PBE predicts that SmPtSn (space group P-62m) has a density of 11.27 g/cm³, a ΔE vs. competing phases of -146 meV per atom and an electronic density of states at the Fermi level N(EF) of 0.33 per eV per atom.
HSE06 predicts that SrSiN2 (space group P21/c) has a calculated E_gap of 4.08 eV. Measurements on it find a band gap of 4.2 eV (powder, diffuse reflectance).
r2SCAN+U+rVV10 gives Mo3O3Cl11 (space group P1) a calculated E_gap of 0.65 eV.
DD-r2SCANH with spin-orbit coupling gives K2PbO3 (space group Cmc21) a calculated E_gap of 3.97 eV.
PBE predicts that Eu(OH)Cl (space group P63mc) has a density of 4.42 g/cm³, a ΔE vs. competing phases of 33 meV per atom and a cohesive energy Ec of 4.24 eV atom⁻¹.
vdW-DF3-opt2 gives AgHg2AuO4 (space group P-1) a density of 10.52 g/cm³ and a ΔE vs. competing phases of 25 meV per atom.
HSE06 gives Na4BaO3 (space group Imm2) a magnetic moment per atom of 0.00 μ_B/atom.
r2SCAN+rVV10 gives Cs2KZn3As3 (space group P-62m) a ΔEf of -0.56 eV atom⁻¹.
r²SCAN predicts that SrSiTeO6 (space group P-31c) has a magnetic moment per atom of 0.00 μ_B/atom.
r2SCAN+U fit to orders gives LiFeF4 (space group I41md) (transition: Néel) a molecular-field Néel point (fit to ordered spin states) of 166 K, a Weiss constant from a fit to ordered spin states of -187 K, a magnon bandwidth from energy mapping of 17 meV and a magnon velocity from energy mapping of 5.8 km s⁻¹.
PBE predicts that La2HfN2S2 (space group I4/mmm) has a density of 6.82 g/cm³, a ΔE vs. competing phases of 12 meV per atom and a cohesive energy Ec of 6.39 eV atom⁻¹.
r2SCAN+rVV10 predicts that CsSiIO6 (space group P312) has a ΔEf of -1.54 eV atom⁻¹.
r2SCAN+rVV10 predicts that TlAuTe (space group P213) has a shear modulus μ of 1 GPa and a Young's modulus of elasticity of 4 GPa.
r²SCAN predicts that Ba3Al2Ge3 (space group Fdd2) has a magnetic moment per atom of 0.00 μ_B/atom.
HSE06 predicts that BiBO3 (space group R32) has a calculated smallest valence-to-conduction band separation at the same k-point of 4.96 eV.
HSE06 gives LiBeP (space group F-43m) a calculated E_gap of 1.76 eV.